Simulation summary

* NiPd in C2/m: EAM (force field) lowest optical phonon at the zone centre (negative if imaginary) 85.79 cm⁻¹
* t-hafnium oxide: HSE06 theoretical smallest direct gap 6.476 eV [experiment: HfO2 (monoclinic, P21/c): smallest direct gap = 5.61 eV (powder, 300 K, diffuse reflectance)]
* jadeite (NaAlSi₂O₆) in No. 15, +1.5% isotropic strain within the (001) plane: PBE volume 10.7 Å³ per atom [experiment: unstrained NaAlSi2O6 (C2/c): volume = 10.02 Å³/atom (2 K, diffraction)]
* Ga6SbBi5 in Pmm2: MACE-MPA-0 (machine-learned potential) formation energy -0.02 eV per atom
* indium antimonide (InSb), 2D slab: LDA (VWN) theoretical band gap 0.00 eV
* RuAl₂ in No. 139, at 12 GPa: r²SCAN volume 13.0 Å³ per atom
* WSSe in No. 164, [11̄00]–[112̄0] shear strain: +3%: PBE+D3(BJ) energy relative to the unstrained cell 4.762 meV/atom, shear stress 2.729 GPa
* CsPbF3 in I4/mcm: WC (remark: doubtful: it includes the strain energy of another functional's geometry) energy relative to the Pm-3m structure -7.47 meV/atom